Task: estimate the LDA result for trigonal ordered Ge0.75Si0.25 (P3m1) (uniaxial strain ∥ [0001]: -0.5%).
Answer: minimum optical phonon frequency ω_min at the Γ point (imaginary modes negative) 58.60 cm-1

Q: What does vdW-DF give for a two-dimensional (2D) nanosheet of iridium dioxide (+2% in-plane biaxial strain)?
A: The minimum optical phonon frequency ω_min at the Γ point (imaginary modes negative) is 385.9 cm-1.

Task: estimate the PBE+D3(BJ) result for BeBr2 (Ibam) (+1.5% uniaxial strain along [001]).
Answer: minimum optical phonon frequency ω_min at the Γ point (imaginary modes negative) 50.70 cm-1, average high-frequency dielectric constant 3.106 and isotropically averaged refractive index n(λ → ∞) 1.762

Task: estimate the GFN1-xTB (tight binding) result for tetragonal CSi3 (P-4m2) (under 3 GPa pressure).
Answer: minimum optical phonon frequency ω_min at the Γ point (imaginary modes negative) 175.5 cm-1

Q: What does MACE-MPA-0 (machine-learned potential) give for rhombohedral scandium aluminum oxide (Sc3AlO6) (R3)?
A: The minimum optical phonon frequency ω_min at the Γ point (imaginary modes negative) is 202.7 cm-1.

Q: What does AM05 give for NaCl-type barium sulphide (uniaxial strain ∥ [110]: +2%)?
A: The minimum optical phonon frequency ω_min at the Γ point (imaginary modes negative) is 142.4 cm-1.

Task: estimate the MACE-MPA-0 (machine-learned potential) result for ZrSiN2O (Cc) (on the lattice of GeSiN2O).
Answer: minimum optical phonon frequency ω_min at the Γ point (imaginary modes negative) 134.3 cm-1

Task: estimate the PET-OMat-S (machine-learned potential) result for L10 FeNi (P4/mmm) (-1.5% (001) biaxial strain).
Answer: minimum optical phonon frequency ω_min at the Γ point (imaginary modes negative) 203.6 cm-1

Q: What does r²SCAN give for VFeSb (F-43m)?
A: The minimum optical phonon frequency ω_min at the Γ point (imaginary modes negative) is 221.0 cm-1.

Task: estimate the MACE-MPA-0+D3(BJ) (machine-learned potential) result for MgZnCl4 (C2/m) (-1.6% biaxial strain in the (100) plane).
Answer: minimum optical phonon frequency ω_min at the Γ point (imaginary modes negative) 92.30 cm-1

Q: What does PET-OMat-S (machine-learned potential) give for HgZnTe2 (P-4m2) (-1.5% biaxial strain in the (110) plane)?
A: The minimum optical phonon frequency ω_min at the Γ point (imaginary modes negative) is 30.62 cm-1.

Q: What does PBEsol give for wurtzite indium(III) antimonide ((0001) biaxial strain, ε_∥ = -1.5%, ε_⊥ = 0)?
A: The minimum optical phonon frequency ω_min at the Γ point (imaginary modes negative) is 27.61 cm-1.

Task: estimate the PBEsol+D3 result for BiSbSe3 (R3m).
Answer: minimum optical phonon frequency ω_min at the Γ point (imaginary modes negative) 54.27 cm-1

Q: What does PBE give for monoclinic titanium niobium nitride (TiNb2N3) (C2/m)?
A: The minimum optical phonon frequency ω_min at the Γ point (imaginary modes negative) is -103.3 cm-1.

Q: What does Stillinger-Weber (force field) give for tetragonal Hg4SSeTe2 (P-42m)?
A: The minimum optical phonon frequency ω_min at the Γ point (imaginary modes negative) is 53.60 cm-1.

Task: estimate the PBEsol result for alpha-cristobalite SiO2 (P41212).
Answer: minimum optical phonon frequency ω_min at the Γ point (imaginary modes negative) 45.13 cm-1, average high-frequency dielectric constant 2.253, isotropically averaged refractive index n(λ → ∞) 1.501 and n_e − n_o -0.004
Experiment gives it an electronic permittivity of 2.211 (in the basal plane), a refractive index of 1.48 (low (α) cristobalite, at 589 nm, mean index) and a size of the birefringence of 0.003 (β-cristobalite (low), at 589 nm).